First-principles data

rhombohedral Al2CO (space group R3m, rhombohedral); HSEsol; calculated band gap 0.24 eV
rhombohedral HfSiC2 (space group R3m, rhombohedral), tantalum replacing hafnium, site fraction 1/7; LDA; calculated widest gap near the Fermi level 1.224 eV; calculated gap between filled and empty levels 0.000 eV
tetragonal HfO2, (100) slab, 7.2 Å thick; MACE-MPA-0 (machine-learned potential); surface energy 0.97 J/m2
geikielite (MgTiO3) (space group R-3, rhombohedral), (11-20) slab, 5.1 Å thick; GGA-PBEsol (remark: doubtful: it includes the strain energy of another functional's geometry); surface energy 1.38 J/m2
rhombohedral Pt2PBr (space group R3m, rhombohedral), two-dimensional (2D) nanosheet, thickness of 3 layers; GGA-PBE (remark: doubtful); ionization potential 5.24 eV
sphalerite-type CdSe; PBE+D3(BJ); volume 28.3 Å³/atom [experiment: CdSe (P63mc): volume = 28.05 Å³/atom (diffraction)]
B1 AlN; r²SCAN; volume 8.3 Å³/atom [experiment: AlN (P63mc): volume = 10.43 Å³/atom (diffraction)]
elpasolite K2NaAlH6; HSE06@PBE; calculated band gap 3.49 eV
trigonal Mg2ZnO3 (space group P-3m1, trigonal), (10-10) slab, 7.8 Å thick; GGA-PBE; electron affinity 3.74 eV
orthorhombic NiGe (space group Pnma), (010) surface, 5.2 Å film; r²SCAN; work function 4.55 eV
layered alpha-LiAlO2, (11-20) slab, 8.4 Å thick; PBE+D3(BJ) (remark: doubtful: it includes the strain energy of another functional's geometry); surface energy 2.77 J/m2
MnBi, slab model of the (10-10) surface, ~11 Å thick; WC; work function 4.35 eV
hexagonal LiYGa4 (space group P-6m2, hexagonal), (11-20) slab, 8.7 Å thick; GGA-PBE; density of states within about 0.2 eV of the Fermi level 0.576 states/eV per atom
monoclinic ZrO2, (001) slab, 8.0 Å thick; HSE06@PBE; calculated band gap 5.84 eV [experiment: bulk ZrO2 (P21/c): band gap = 5.5 eV]
Ti2CGe MAX phase (space group P6_3/mmc, hexagonal), neutral germanium vacancy, supercell of 32 atoms; GGA-PBEsol; density of states within about 0.4 eV of the Fermi level 0.475 states/eV per atom
hexagonal ScAuGe (space group P6_3mc, hexagonal), (11-20) slab, 8.7 Å thick; GGA-PBE; ionization potential 4.13 eV
rhombohedral InAlAsSb (space group R3m, rhombohedral); SevenNet-0 (machine-learned potential); volume 29.4 Å³/atom
orthorhombic FePtPdNi (space group Pmmm, orthorhombic), cobalt replacing platinum, doped with 25% cobalt; r²SCAN; density of states within about 0.4 eV of the Fermi level 0.584 states/eV per atom; spin polarisation near the Fermi level -56.11 %; net spin moment of the cell 21.07 μB; largest spin moment on one atom 3.374 μB
monoclinic PbHg2Zn3Se6 (space group Cm, monoclinic); GGA-PBEsol; calculated widest gap near the Fermi level 0.931 eV; calculated gap between filled and empty levels 0.931 eV
orthorhombic ZrAs2 (space group Pnma, orthorhombic), (001) slab, 13.7 Å thick; GGA-PBE; surface energy 1.20 J/m2
MgHgSeTe (space group R3m); GGA-PBEsol; lattice constant a 4.434 Å; lattice constant c 21.43 Å
monoclinic Sc2AlGaO6 (space group Cm, monoclinic); SevenNet-l3i5 (machine-learned potential); shear modulus (Hill average) 62.83 GPa; Young's modulus (Hill average) 165.9 GPa; highest zone-centre vibration of the computed cell 749.3 cm⁻¹; energy of mixing from ScAlO3 and ScGaO3 in the Cm structure -8.588 meV/atom; Poisson's ratio (Hill average) 0.320; longitudinal speed of sound in a polycrystal 7.563 km/s
tetragonal ScTaMnCo (space group P4mm, tetragonal), (110) slab, 8.6 Å thick; GGA-PBE (remark: doubtful: it includes the strain energy of another functional's geometry); surface energy 2.17 J/m2
orthorhombic VSn3O8 (space group Immm, orthorhombic); AM05; magnetic moment 0.08 μB/atom
rocksalt ScSb (space group Fm-3m, cubic), (001) slab, 5.9 Å thick; GGA-PBE (remark: doubtful); density of states within about 0.2 eV of the Fermi level 0.147 states/eV per atom
Si2GeSn (space group R3m), (11-20) surface, 4.1 Å film, hydrogen-capped; PET-OMat-S (machine-learned potential); surface energy relative to the bulk and H2 molecules 0.096 J/m²
cubic perovskite SrSnO3; GGA-PBE; volume 13.9 Å³/atom [experiment: SrSnO3 (Pnma): volume = 13.07 Å³/atom (diffraction)]
WMoS3Te (space group Pm), sheet, 1 layer; PET-OMat-S+D3(BJ) (machine-learned potential); cleavage energy 0.53 J/m2
rhombohedral GaTe (space group R3m, rhombohedral), two-dimensional (2D) nanosheet, thickness of 4 layers; GGA-PBE (remark: doubtful); electron affinity 4.18 eV
CaC2-type LaC2, (110) slab, 11.2 Å thick; LDA; surface energy 0.77 J/m2
rhombohedral Ga2NAs (space group R3m, rhombohedral), (11-20) slab, 7.1 Å thick; GGA-PBEsol; surface energy 0.28 J/m2
α-SnO (space group P4/nmm); LDA; calculated smallest direct gap 1.909 eV [experiment: smallest direct gap = 2.27 eV]